YIrPtGa2 in P4/nmm by PBE -> B_0 128 GPa
GdCe2Si6 in P6/mmm by r2SCAN -> B_0 89 GPa
NaK3P6 in F222 by r2SCAN+rVV10 -> B_0 22 GPa
chalcopyrite copper gallium diselenide by r2SCAN+rVV10 -> B_0 73 GPa [experiment: bulk modulus = 71 GPa (chalcopyrite)]
BeSi2P2 in I41/amd by r2SCAN -> B_0 99 GPa
α-calcium pentafluoroaluminate by r2SCAN -> B_0 85 GPa
Eu2O2S in P-3m1 by r2SCAN -> B_0 103 GPa
CdAu2Gd2 in P4/mbm by r2SCAN -> B_0 82 GPa
In3Li2 in P4/m by r2SCAN -> B_0 38 GPa
Au2Hg3S4 in Pban by r2SCAN+rVV10 -> B_0 31 GPa
wolframite-type magnesium tungstate in P2/c by r2SCAN -> B_0 150 GPa [experiment: bulk modulus = 160 GPa (wolframite, powder, high-pressure x-ray diffraction)]
Be2Cr in Fd-3m by r2SCAN -> B_0 125 GPa
CuYSiSe4 in I-4 by r2SCAN+rVV10 -> B_0 55 GPa
CaHg2 in P6/mmm by r2SCAN -> B_0 46 GPa
Cu4Rb4Br8Cl3 in P4/mmm, no spin by r2SCAN+rVV10 -> B_0 35 GPa
RbTe in P-62m by r2SCAN+rVV10 -> B_0 14 GPa
CuZr2Sb3 in P-4m2 by r2SCAN -> B_0 98 GPa
CoPrCaO4 in I4mm by r2SCAN+U -> B_0 175 GPa
PdCu2Sr2O4Cl2 in I4/mmm by r2SCAN+rVV10 -> B_0 66 GPa
sodium orthoniobate in Pmn21 by r2SCAN -> B_0 45 GPa
Ru2B3 in P63/mmc by r2SCAN -> B_0 317 GPa
OsSc3C4 in Immm by r2SCAN -> B_0 203 GPa
CuLi2Si in F-43m by PBE -> B_0 69 GPa